Simulation summary

- CuZn₂I₆, ultrathin sheet: DFT (PBE) (remark: doubtful) net moment 0.05 μB/atom
- Sn₄SiGe₃N₈ (P1): DFT (PBEsol) mean electron mass 0.49 m_e
- MgZnW2O8 (P2): HSE06@PBE computed band gap 4.96 eV
- LuTaO4 (Cmmm): SevenNet-l3i5 (machine-learned potential) energy of formation -3.21 eV/atom
- WMoSe₄ (P6̄m2), biaxial ε∥ = +4.5%, (0001) plane: vdW-DF-C09 computed smallest direct gap 0.962 eV; vs measured: unstrained WMoSe4 (alloy, P63/mmc): smallest direct gap 1.6 eV (80 K, reflectance)
- HfZrO₄ (Pmmn): r2SCAN+rVV10 computed band gap 4.77 eV
- Pd2Na (P63/mmc), +2.4% biaxial strain in the (0001) plane: WC density of states within about 0.4 eV of the Fermi level 0.670 states/eV per atom
- HfZr₂N₃ (I4/mmm), biaxial ε∥ = +1%, (100) plane: DFT (PBEsol) volume 11.8 Å³/atom
- Sr2ZrNbO6 (P4/mmm): DFT (PBE) energy of formation -3.05 eV/atom
- V₃Ni₅B₂ (P4/mbm): DFT (PBE) largest spin moment on one atom 1.150 μB
- AlBN₂ (R3m): DFT-LDA computed band gap 3.04 eV
- AuScCl4 (C2/m): DFT (PBE) computed band gap 1.03 eV